Task: estimate the r2SCAN+D3(BJ) result for 6H-SiC (space group P63mc) (started as P63mc (form 2)) (remark: doubtful: it includes the strain energy of another functional's geometry).
Answer: total-energy difference E − E_P3m1 -623.1 meV per atom

Q: What does PBE+U give for K4MnAuO5 (potassium manganese gold oxide) (space group Cmcm)?
A: The largest local magnetic moment (spin contribution) is 3.770 Bohr magnetons.

Q: What does SCAN give for intermetallic VRh2Sn (space group I4/mmm) (biaxially strained by +0.5% in the (001) plane)?
A: The electronic density of states near the Fermi level (within about 0.2 eV) is 0.679 states/eV per atom, the average Fermi velocity is 3.148 10⁵ m/s, the spin polarization around the Fermi energy is 59.91 %, the largest local magnetic moment (spin contribution) is 1.643 Bohr magnetons, the elastic strain energy is 0.405 meV per atom and the mean in-plane stress σ∥ (positive = tensile) is 1.274 GPa.

Task: estimate the GGA-PBE result for B2In2N3P (space group Cm).
Answer: crystallographic density Dx 5.406 g/cm³, mean NN distance 1.748 Å, unit cell dimension a 12.06 Å, lattice constant b 3.305 Å, lattice parameter c 5.534 Å and interaxial angle β in the conventional cell 115.5 deg

Task: estimate the LDA result for a sheet of VS2.
Answer: unit cell dimension a 3.089 Å, mean NN distance 2.309 Å, thickness between the outermost atoms 2.934 Å, minimum first-shell distance around S 2.309 Å and maximum first-shell bond length around sulfur 2.309 Å

Q: What does EAM (force field) give for intermetallic Fe2Co2PtNi3 (space group Pmm2) (-2.4% uniaxial deformation along [100])?
A: The elastic strain energy is 1.328 meV per atom and the applied uniaxial stress (σ > 0 for tension) is -1.366 GPa.

Task: estimate the GGA-PBEsol result for PbSb2O6-type strontium metaantimonate (-2% uniaxial deformation along [0001]).
Answer: electron effective mass 0.40 m_0

Q: What does GGA-PBEsol give for Sn2CSi5 (space group P-42m)?
A: The lowest ω_opt(Γ) (< 0 if imaginary) is 44.59 cm-1.

Q: What does GGA-PBE give for Sn2S3Te (space group P3m1)?
A: The electronic density of states near the Fermi level (within about 0.2 eV) is 0.370 states/eV per atom.

Task: estimate the GGA-PBE result for a 2D form of tungsten telluride (uniaxial ε = +3% along the shortest lattice translation).
Answer: directionally averaged hole effective mass (harmonic mean) 0.393 m_0, elastic strain energy 7.968 meV per atom and uniaxial stress (tension positive) 2.251 N/m

Q: What does GGA-PBEsol give for rhombohedral germanium monotelluride (-1.2% uniaxial deformation along [0001])?
A: The average volume per atom is 26.1 Å³/atom.
Experimentally, unstrained GeTe (Fm-3m) has a volume of 26.81 Å³/atom (diffraction).

Q: What does GW (G0W0 from PBE) give for ordered AlTe0.25Se0.25S0.5 (space group Pm)?
A: The calculated minimum vertical band gap is 2.516 eV.

Task: estimate the rev-vdW-DF2 result for intermetallic TiNbAl6 (space group C2/m) (ε_biax = +2% in the (100) plane, all other strains zero).
Answer: electronic density of states near the Fermi level (within about 0.2 eV) 0.358 states/eV per atom, elastic strain energy 11.58 meV per atom and mean in-plane stress σ∥ (positive = tensile) 5.464 GPa

Task: estimate the GGA-PBE result for a 2D form of MnBi2Te4 (manganese bismuth telluride) (under an in-plane biaxial strain of +1.5%).
Answer: IP 4.75 eV

Task: estimate the r²SCAN result for TaWC2 (tantalum tungsten carbide) (space group P4/mmm).
Answer: C13 168.3 GPa, C33 754.8 GPa and C44 170.4 GPa

Task: estimate the PET-OMAD-S (machine-learned potential) result for In2PAs (space group P-4m2).
Answer: average volume per atom 26.8 Å³/atom

Task: estimate the PBE0 result for NaScZr2O6 (sodium scandium zirconium oxide) (space group Amm2).
Answer: calculated VBM–CBM gap 5.35 eV

Q: What does GGA-PBEsol give for NiAs-type titanium(II) sulfide (+1.5% uniaxial deformation along [11-20])?
A: The lowest ω_opt(Γ) (< 0 if imaginary) is 251.5 cm-1.

Q: What does GGA-PBE give for ordered Ba0.5Sr0.5RuO3 (space group Imm2) (biaxially strained by +2.4% in the (001) plane)?
A: The maximum first-shell bond length around ruthenium is 2.066 Å and the out-of-plane strain ε⊥ for the (001) orientation is -1.935 %.

Task: estimate the PBEsol0 result for ordered In0.5Ga0.5N (space group Pmn2_1).
Answer: calculated VBM–CBM gap 2.03 eV
As measured, In0.5Ga0.5N (alloy, wurtzite, P63mc) has a band gap of 1.75 eV (film, 295 K, optical absorption).

Task: estimate the GGA-PBE result for CO2Sn2 (space group I-4m2) (at a pressure of 1.5 GPa).
Answer: average volume per atom 14.7 Å³/atom

Task: estimate the LDA result for C5Si3Ti2 (space group P3m1) (+1% strain along the [0001] axis, no transverse cell relaxation) (remark: doubtful).
Answer: electron effective mass 0.93 m_0

Task: estimate the GGA-PBE result for B2 ruthenium aluminide (at a pressure of 3 GPa).
Answer: calculated VBM–CBM gap 0.00 eV
Experimentally, RuAl (Pm-3m) at ambient pressure has a band gap of 0 eV (metallic, no gap).

Q: What does r²SCAN give for CNTaW (space group P3m1)?
A: The enthalpy of formation is -0.46 eV atom⁻¹.

Task: estimate the GGA-PBEsol result for ordered Sr0.5Ca0.5Cd2P2 (space group C2/m).
Answer: lowest ω_opt(Γ) (< 0 if imaginary) 59.01 cm-1

Q: What does SevenNet-l3i5 (machine-learned potential) give for TaWMo2 (space group P2/m) (+2% biaxial strain in the (001) plane)?
A: The average volume per atom is 16.7 Å³/atom.

Task: estimate the WC result for a sheet of As6SSe4Te4 (remark: doubtful).
Answer: IP 5.27 eV

Task: estimate the r2SCAN+D3(BJ) result for paraelectric antimony sulfide iodide (+1.2% uniaxial deformation along [010]).
Answer: calculated VBM–CBM gap 1.88 eV
Experimentally, unstrained SbSI (paraelectric, Pnma) has an optical gap of 1.95 eV (300 K, optical absorption edge).

Q: What does GGA-PBEsol give for ordered NiGe0.5Si0.5 (space group Pmc2_1)?
A: The unit cell dimension a is 3.424 Å, the lattice constant b is 5.623 Å, the lattice parameter c is 5.176 Å, the crystallographic density Dx is 7.269 g/cm³, the mean NN distance is 2.290 Å and the minimum first-shell distance around Ni is 2.265 Å.

Task: estimate the rev-vdW-DF2 result for a sheet of GeSb2Te4 (remark: doubtful).
Answer: IP 4.77 eV

Q: What does GGA-PBEsol give for ordered AlP0.6As0.4 (space group Cm)?
A: The enthalpy of formation is -0.51 eV atom⁻¹.

Task: estimate the PBE+D3(BJ) result for beta-InSe (space group P63/mmc) (-1.5% biaxial strain in the (0001) plane).
Answer: calculated minimum vertical band gap 0.623 eV
As measured, unstrained InSe (P63/mmc) has a band gap of 1.34 eV (12 K, photoluminescence).